First-principles data

CaB2O4 [P63, no. 173]; r2SCAN; energy of formation: -2.89 eV/atom; vs lab value: CaB2O4 (Pbcn): formation enthalpy -2031 kJ/mol (298 K)
KV2O5 [P4/n, no. 85]; r2SCAN+U; energy of formation: -2.44 eV/atom
Sc6ZnGaC2 [Fm-3m, no. 225]; r2SCAN; energy of formation: -0.64 eV/atom
tugarinovite (MoO2); r2SCAN; energy of formation: -2.11 eV/atom; vs lab value: formation enthalpy -588 kJ/mol, or -2.03 eV/atom (298 K)
Co6B [Cmcm, no. 63]; r2SCAN; energy of formation: -0.01 eV/atom
CoWO3(BO3) [P1, no. 1]; r2SCAN+U; energy of formation: -1.92 eV/atom
AlB2-type MgB2 [P6/mmm]; r2SCAN; energy of formation: -0.18 eV/atom; vs lab value: formation enthalpy -51.5 kJ/mol (calorimetry)
Zr2W3Mn [P63/mmc, no. 194]; r2SCAN; energy of formation: -0.08 eV/atom
Th4FeCoC4H2 [Pmmm, no. 47]; r2SCAN; energy of formation: -0.39 eV/atom
BeAlBO4 [Cmcm]; r2SCAN; energy of formation: -2.87 eV/atom
MgIrAs2Se6 [P21, no. 4]; r2SCAN+rVV10; energy of formation: -0.44 eV/atom
AgZrO3 [P-1, no. 2]; r2SCAN; energy of formation: -2.25 eV/atom
Cu2NbO3 [Pc, no. 7]; r2SCAN; energy of formation: -1.78 eV/atom
Fe6Zn [R-3m]; r2SCAN; energy of formation: 0.00 eV/atom
Mg4BAsSe4 [Pca21, no. 29], treated as non-magnetic; r2SCAN+rVV10; energy of formation: -1.06 eV/atom
NiTeO4 [Pnc2, no. 30]; PBE0; energy of formation: -1.12 eV/atom